DFT results

Measurements on CdCl2 (R-3m) find a band gap of 6.4 eV (single crystal, near-normal-incidence reflectance). CdCl2 (R-3m) was studied in revPBE+D3(BJ), where its computed minimum direct band gap equals 3.835 eV.

Ru_Fe (next to 8 Fe and 4 Pt) in Fe6PtPd (P4/mmm) (doped with 16.7% ruthenium) was studied in GGA-PBEsol, where its electronic DOS in a window of about ±0.4 eV centered on the Fermi energy equals 1.246 states/eV per atom, its spin polarization near the Fermi level equals -9.06 %, its total magnetic moment per cell equals 11.97 μ_B and its max. atomic spin moment ms equals 2.623 μ_B.

Within GGA-PBEsol, a (0001) film of Pb (thickness ≈ 12 Å, Ge substituted for the outermost Pb) is found to have a work function φ of 4.8 eV.

Within PET-OMat-S (machine-learned potential), a (11-20) slab of TiS (P-6m2) (4.9 Å thick layer) is found to have a surface energy of 1.4 J m-2.

Within BLYP, a neutral Cr-on-Hf antisite (next to 3 C and 3 N) in CrHf2CN2 (P3m1) (24-atom cell) (remark: doubtful) is found to have an electronic DOS in a window of about ±0.4 eV centered on the Fermi energy of 0.283 states/eV per atom, a spin polarization near the Fermi level of -36.53 %, a total magnetic moment per cell of 5.981 μ_B and a max. atomic spin moment ms of 2.356 μ_B.

Within DFT-LDA, a (010) slab of Cd2SnO4 (Pbam) (5.0 Å thick layer) is found to have a computed minimum direct band gap of 0.846 eV.

TaNbC2 (C2/m) was studied in GGA-PBEsol, where its ΔHf equals -0.7 eV atom⁻¹.

Within PBE+D3(BJ), a sheet of BiSbSTe2 (C2/m) (1L nanosheet) is found to have a ΔHf of -0.2 eV atom⁻¹.

Within rev-vdW-DF2, MoSeTe (P63mc) is found to have a K0 of 46 GPa.

Within GGA-PBE, V_Ga^0 in a sheet of GaTe (+2.4% in-plane biaxial strain, 36-atom supercell) is found to have a total magnetic moment per cell of 1 μ_B and a max. atomic spin moment ms of 0.120 μ_B.

Within GGA-PBEsol, ScInAl2O6 (Cm) is found to have an electron effective mass of 0.38 mₑ.

InGaPSb (P3m1) was studied in GGA-PBEsol, where its unit cell dimension a equals 4.198 Å, its lattice parameter c equals 7.068 Å, its mass per unit volume equals 5.190 g/cm3, its mean nearest-neighbor separation equals 2.551 Å and its shortest nearest-neighbor distance equals 2.504 Å.

Within GGA-PBEsol, ordered Mg0.25Hg0.75S (P3m1) is found to have a second-order elastic constant C44 of 13.46 GPa, a highest Gamma-point phonon wavenumber of the calculated cell of 339.3 cm⁻¹, a Poisson's ratio (Voigt–Reuss–Hill average) of 0.377, a polycrystalline longitudinal sound velocity of 3.555 km s⁻¹, a vt (polycrystal) of 1.582 km s⁻¹ and a ΘD (elastic) of 182.6 K.

A sheet of ZrSe2 was studied in GGA-PBEsol, where its unit cell dimension a equals 3.740 Å, its mean nearest-neighbor separation equals 2.674 Å, its height difference Δz between the highest and lowest atoms equals 3.155 Å and its average distance d_avg from Se to the 3 nearest atoms equals 2.674 Å.

Within PBE+D3(BJ), ordered TiS1.5Te0.5 (P3m1) is found to have a ΔHf of -1.1 eV atom⁻¹.

Li_i^0 in ordered Sn0.3Ge0.6Si0.1 (Cm) (supercell of 30 atoms) was studied in GGA-PBE, where its maximum host-atom displacement equals 0.123 Å.